DFT results

- Al2PAs [R3m]: PBEsol hole mass (harmonic mean over directions) 0.278 m_e, shear modulus (Hill average) 42.51 GPa, Young's modulus (Hill average) 108.2 GPa, elastic constant C11 144.3 GPa, elastic constant C12 51.22 GPa
- α-O5SV, spins alternating (100) planes: B3LYP net magnetic moment 0.0 μB/atom
- BiSb3Te6 [R3m]: PBE+D3 volume 33 Å³/atom
- HfS2Se2Sn [P2/m]: LDA volume 23 Å³/atom
- NbO4V [P-4m2]: optB86b-vdW density of states within about 0.2 eV of the Fermi level 0.305 states/eV per atom, spin polarisation near the Fermi level 81.22 %, largest spin moment on one atom 1.691 μB
- gallium(III) arsenide [P63/mmc]: LDA (remark: doubtful) density of states within about 0.2 eV of the Fermi level 0.154 states/eV per atom
- Y6ScGaN8 [P2/m]: PET-MAD-S 1.6 (machine-learned potential) (remark: without LO-TO splitting) highest zone-center phonon frequency 595 cm-1
- B2HfTi [Pmc21], -3% biaxial strain in the (001) plane: PBEsol density of states within about 0.2 eV of the Fermi level 0.490 states/eV per atom, energy relative to the unstrained cell 32.43 meV/atom, mean in-plane stress, positive in tension -15.62 GPa
- AsO6PbTa [P312]: LDA computed smallest direct gap 1.349 eV
- W4S5Se3 [Pm], +1% biaxial strain in the (001) plane: PBE+D3(BJ) volume 19 Å³/atom
- RuFe5Pt2 [Cmmm]: PBEsol net magnetic moment 1.6 μB/atom
- MoS4W, ultrathin sheet, -1% biaxial strain in its plane: PBE electron affinity 3.9 eV
- B20 CoSi [P213]: PET-OMat-S (machine-learned potential) volume 11 Å³/atom
- As4LaMg4Rb [P2/m]: MACE-MPA-0 (machine-learned potential) lowest optical phonon at the zone centre (negative if imaginary) 60.16 cm⁻¹
- lead(II) sulfate, ultrathin sheet: revPBE ionization energy 7.0 eV
- GeSn [P63/mmc]: PBEsol (remark: doubtful: it relaxed to a cell whose proportions differ from the given one's by over 8%) density of states within about 0.2 eV of the Fermi level 0.529 states/eV per atom, energy relative to the P3m1 structure 62.56 meV/atom
- CNTaZr [R3m]: PBE density of states within about 0.2 eV of the Fermi level 0.312 states/eV per atom, mean Fermi velocity 7.285 10⁵ m/s
- cubic perovskite BZO, +1.6% uniaxial strain along [111]: vdW-DF2 energy relative to the unstrained cell 2.649 meV/atom, uniaxial stress, positive in tension 3.304 GPa
- HfO8SiSn2 [C2]: PBE density 3.793 g/cm³, mean distance to the nearest neighbour 1.819 Å, lattice constant a 7.931 Å, lattice constant b 7.889 Å, lattice constant c 8.004 Å, β of the conventional cell 90.61 °
- AlCCrTa [P63mc]: PET-OMat-S (machine-learned potential) (remark: without LO-TO splitting) highest zone-center phonon frequency 644 cm-1
- Mg2SSe [P3m1], at 6 GPa: GW (G0W0@LDA) computed smallest direct gap 4.397 eV
- Al4SSeTe2 [P3m1], on the lattice of Ga4Te2SeS: PET-MAD-S 1.6+D3(BJ) (machine-learned potential) shear modulus (Hill average) 20.40 GPa, Young's modulus (Hill average) 50.96 GPa, elastic constant C11 88.25 GPa, elastic constant C12 24.32 GPa, elastic constant C13 14.40 GPa, elastic constant C33 43.15 GPa
- Zn4S3Te [Cm], -1% biaxial strain in the (001) plane: PBEsol (remark: doubtful) hole mass (harmonic mean over directions) 0.324 m_e
- CdTe2Zn [P-4m2], -3% biaxial strain in the (001) plane, other dimensions held: PW91 hole mass (harmonic mean over directions) 0.170 m_e, energy relative to the unstrained cell 17.14 meV/atom, mean in-plane stress, positive in tension -2.992 GPa
- lithium gallium telluride [R-3m]: PBE (remark: doubtful) lattice constant c 21.25 Å
- AsMoP [Cmc21], +1.2% uniaxial strain along [100]: PET-OMAD-S (machine-learned potential) volume 16 Å³/atom
- NiFe [Pm-3m]: PET-OMat-S (machine-learned potential) formation energy 0.1 eV/atom
- zinc aluminate spinel: revPBE (remark: without LO-TO splitting) highest zone-center phonon frequency 728 cm-1; vs experiment: highest zone-centre phonon 758 cm⁻¹ (single crystal, Raman)
- CNb2S2, ultrathin sheet: PBE density of states within about 0.2 eV of the Fermi level 0.273 states/eV per atom
- Cu5NiSn2 [Amm2], at 2.5 GPa: PBEsol longest distance from Cu to its first shell of neighbours 2.891 Å, change in volume -1.733 %
- HfMoTe4, ultrathin sheet, on the lattice of TiMoTe4: PBE (remark: doubtful) density of states within about 0.2 eV of the Fermi level 0.682 states/eV per atom
- ReSSe3W [P3m1], at 2 GPa: PBEsol density of states within about 0.2 eV of the Fermi level 0.521 states/eV per atom, largest spin moment on one atom 0.000 μB